Computed values

PtAu (space group R-3m) | optB88-vdW | electronic density of states near the Fermi level (within about 0.2 eV) 0.626 states/eV per atom | mean Fermi velocity ⟨v_F⟩ 6.152 10⁵ m/s
monoclinic NaY2AgSe4 (space group No. 10), at 1 gigapascals | PBEsol (remark: without LO-TO splitting) | top zone-centre optical mode 220 1/cm
tetragonal lithium thioindate (LiInS2) (space group No. 115) | PBEsol | θ_D^el 262.2 K
Cd3Mg2S4Te (space group R3m) | r2SCAN | electron effective mass m* 0.19 m_e
monoclinic Ba2SnI6 (space group No. 12), lattice parameters set to Sr2SnI6 values | mTASK | calculated band gap E_g 3.32 eV
hexagonal TiMoInC (space group No. 187) | PBEsol | frequency of the lowest Γ-point optical mode (negative values denote imaginary frequencies) 67.87 1/cm | ab-plane electron-phonon resistivity at 300 K 31.23 μΩ cm | phonon-limited resistivity along the c axis at 300 K 64.89 μΩ cm | electron-phonon coupling constant λ 0.302 | mean free path l_e of conduction electrons at 300 K 5.208 nm
orthorhombic Ga3AlP2Bi2 (space group No. 38) | TASK | calculated minimum vertical band gap 0.230 eV
rhombohedral CsKSe (space group No. 166) | MACE-MPA-0 (machine-learned potential) | formation energy -1.10 eV/atom
tetragonal InAu2Al (space group No. 123) | PBEsol | formation energy -0.21 eV/atom
monoclinic PNO2F6 (space group No. 12), at 3 gigapascals | HSE06+D3 (remark: doubtful: two programs disagree under rVV10) | lattice constant a 8.370 Å | distance from nitrogen to the closest atom in its first coordination shell 1.121 Å | longest N bond length in the first coordination shell 1.121 Å | dilatation ΔV/V -10.42 %
rhombohedral Ag3AuSe2 (space group No. 167) | evGW@r2SCAN | calculated minimum vertical band gap 1.258 eV [lab value: Ag3AuSe2 (I4132): band gap = 0.9 eV (powder, diffuse reflectance)]
tetragonal In4SnSb (space group No. 123) | PBEsol | electronic density of states near the Fermi level (within about 0.2 eV) 0.472 states/eV per atom | C11 46.66 GPa | C12 51.63 GPa | C13 47.79 GPa | C33 53.45 GPa | C44 6.06 GPa
ε-InSe (space group P-6m2), +1.5% uniaxial strain along [11-20], other dimensions held | rVV10 (remark: without LO-TO splitting) | top zone-centre optical mode 208 1/cm [lab value: unstrained InSe (P-6m2): highest zone-centre phonon = 226 cm⁻¹ (Raman scattering)]
Pt2Si3Ge (space group Pm) | MACE-MPA-0 (machine-learned potential) | K_0 153 GPa
tetragonal Ru2Al3 (space group No. 139), under uniaxial strain of +2% in the [100] direction, other dimensions fixed | PBEsol (remark: without LO-TO splitting) | top zone-centre optical mode 407 1/cm
CsCdInBr2Cl4 (space group C2) | PBEsol | formation energy -1.34 eV/atom